Calculated properties

## SnPbZn2SeTe3 [Pm]
HSE06 results
theoretical minimum vertical band gap: 1.048 eV

## SbNS2F6 [No. 12]
PBEsol+D3(BJ) results
theoretical minimum vertical band gap: 2.437 eV

## BaSrCdAs2 (barium strontium cadmium arsenide) [No. 36], on the lattice of BaSrMgAs2
r2SCAN results
theoretical minimum vertical band gap: 0.971 eV

## ZnSiN2 (zinc silicon nitride) [No. 160]
DD-r2SCANH results
theoretical minimum vertical band gap: 2.389 eV

## LuIn4GaN6 (lutetium indium gallium nitride) [No. 12]
RS-DDH results
theoretical minimum vertical band gap: 0.944 eV

## CdHg2Zn2S5 (cadmium mercury zinc sulfide) [No. 44]
HSE06 results
theoretical minimum vertical band gap: 1.474 eV

## CsNaLi2Te2 [P4mm]
HSE06 results
theoretical minimum vertical band gap: 2.608 eV
harmonic average of the effective mass of holes over crystal directions: 0.731 m_0

## Al2PSb [No. 26], at 2 GPa
HSE06 results
theoretical minimum vertical band gap: 1.451 eV

## InS [R-3m], -2% biaxial strain in the (0001) plane
HSE06+D3(BJ) results
theoretical minimum vertical band gap: 2.036 eV
experimental value: unstrained InS (orthorhombic, Pnnm): smallest direct gap = 2.58 eV (single crystal, 10 K, optical absorption)

## antiperovskite Mg3NAs [No. 221]
LAK results
theoretical minimum vertical band gap: 2.113 eV

## Ag2HgSiSe4 [No. 121], +6.75% shear strain between [110] and [001]
revTPSS results
remark: doubtful: the gap is so narrow that the bands may be crossed or inverted
theoretical minimum vertical band gap: 0.200 eV

## rhombohedral potassium niobium oxide, +2% biaxial strain in the (0001) plane
r2SCANh results
theoretical minimum vertical band gap: 4.644 eV

## MgGeF6 [Fm-3m]
GW (G0W0@r2SCAN) results
theoretical minimum vertical band gap: 11.17 eV

## Sn2HfGeN4 [No. 8], +3% uniaxial strain along [010], other dimensions held
HSE06 results
theoretical minimum vertical band gap: 2.379 eV

## 3R-WS2 [R3m], -1.2% uniaxial strain along [1-100]
HSE06+D3(BJ) results
theoretical minimum vertical band gap: 2.405 eV
experimental value: unstrained WS2 (3R, R3m): smallest direct gap = 2.06 eV (77 K, A exciton transition energy, exciton binding not added)

## In3AlSb4 [Amm2]
LDA results
remark: doubtful: the gap is so narrow that the bands may be crossed or inverted
theoretical minimum vertical band gap: 0.092 eV

## YSc2AlN4 (yttrium scandium aluminum nitride) [No. 160]
RS-DDH results
theoretical minimum vertical band gap: 2.245 eV

## CaBi2HfO6 (calcium bismuth hafnium oxide) [No. 146], -3.6% biaxial strain in the (0001) plane, other dimensions held
GW (G0W0@r2SCAN) results
theoretical minimum vertical band gap: 4.421 eV

## K2NbO3F [No. 107]
LDA results
theoretical minimum vertical band gap: 2.505 eV

## CsInW2O8 (cesium indium tungsten oxide) [No. 164], -3% biaxial strain in the (10-10) plane
r2SCAN results
theoretical minimum vertical band gap: 5.142 eV

## Cd3Mg2Se5 [R3m], +3.6% shear strain between [1-100] and [11-20]
HSE06 results
theoretical minimum vertical band gap: 1.854 eV
strain energy Es: 2.189 meV atom⁻¹
σ_shear: 0.697 GPa

## Zn2SnGeN4 [No. 82], +1% uniaxial strain along [001]
HSE06 results
theoretical minimum vertical band gap: 1.991 eV

## RbHSe (rubidium hydrogen selenide) [No. 11]
rSCAN results
theoretical minimum vertical band gap: 3.054 eV

## Sr3AsBr3 [No. 221]
HSE06 results
theoretical minimum vertical band gap: 2.299 eV
harmonic average of the effective mass of holes over crystal directions: 0.400 m_0

## ZnHgC4N4Se3S [No. 1]
rev-vdW-DF2 results
theoretical minimum vertical band gap: 2.511 eV

## MgPbP2 (magnesium lead phosphide) [No. 122], on the lattice of MgGeP2
HSE06 results
theoretical minimum vertical band gap: 1.729 eV

## CoAsO4 [No. 12], at 6 GPa
evGW0@PBEsol results
theoretical minimum vertical band gap: 2.918 eV

## InBPSb [No. 160], -1.5% uniaxial strain along [0001]
B1WC results
theoretical minimum vertical band gap: 1.367 eV

## Sr3Lu2O5Te [No. 123]
r2SCANh results
theoretical minimum vertical band gap: 3.412 eV
optical transition energy (median): 7.418 eV

## HfSnS4 (hafnium tin sulfide) [No. 156], -1.5% biaxial strain in the (0001) plane
PBE0-1/3 results
theoretical minimum vertical band gap: 3.780 eV

## Zn2ScGa3O8 (zinc scandium gallium oxide) [No. 166]
DSH results
theoretical minimum vertical band gap: 5.790 eV

## Zr3S4Se2 [No. 12]
HSE06+D3(BJ) results
theoretical minimum vertical band gap: 1.308 eV